Simulation summary

Crystal; Symmetry; Case; Functional; Remark; Calculated VBM–CBM gap [eV]; observed
MoCo; -; (101) thin film, about 8 Å thick ({111} on the underlying cubic axes); r2SCAN+SOC; -; 0.00; -
PbSe; Cmcm, orthorhombic; two-dimensional crystal, 3 layers; HSE06@PBE; -; 1.43; bulk PbSe (phase not stated): band gap = 0.27 eV (bulk)
3C-SiC; -; -; HSEsol; -; 2.19; band gap = 2.36 eV (3C, 300 K)
Cs2TiCl3Br3; R3m, rhombohedral; (11-20) face, 11.1 Å film; HSE; -; 2.92; -
Al6As3SbP2; Cm, monoclinic; (010) face, 12.1 Å film; GGA-PBE; -; 0.71; -
CrNbC2; P-6m2, hexagonal; (11-20) face, 8.7 Å film; GGA-PBE; doubtful; 0.00; -
ordered LiGa0.5Al0.5O2; C2/m, monoclinic; -; HSE06@PBE; -; 6.64; -
WSSe; Cm, monoclinic; two-dimensional crystal, 1 layer; r2SCAN+D3(BJ); -; 1.82; WSSe (P3m1): optical gap = 1.89 eV (film, 1 layer, 4 K, reflectance contrast and photoluminescence)
GaAl2As3; I-4m2, tetragonal; (100) face, 8.0 Å film; GGA-PBEsol; -; 1.01; -
ordered GaSe0.5S0.5; Pmn2_1, orthorhombic; (100) face, 7.5 Å film; revPBE+D3(BJ); -; 1.37; -
BiSbSeTe2; P2/m, monoclinic; -; HSE; -; 0.46; -
ZrSn3Se8; P-3m1, trigonal; two-dimensional crystal, 1 layer; HSE; -; 0.88; -
CuPt-ordered InSb0.5As0.5; -; (11-20) face, 4.4 Å film; GGA-PBEsol; -; 1.25; InSb0.5As0.5 (alloy, zinc blende, F-43m): band gap = 0.11 eV (film, 5 K, magneto-infrared transmission)
TiAu2; I4/mmm, tetragonal; (001) face, 4.2 Å film; WC; -; 0.00; -
TiO2; P4_2/nmc, tetragonal; -; GW (G0W0@PBEsol); -; 3.93; TiO2 (anatase, I41/amd): band gap = 3.2 eV (bulk value)
ordered Al0.25Ga0.75P; P-43m, cubic; -; GW (G0W0@PBE); -; 2.08; -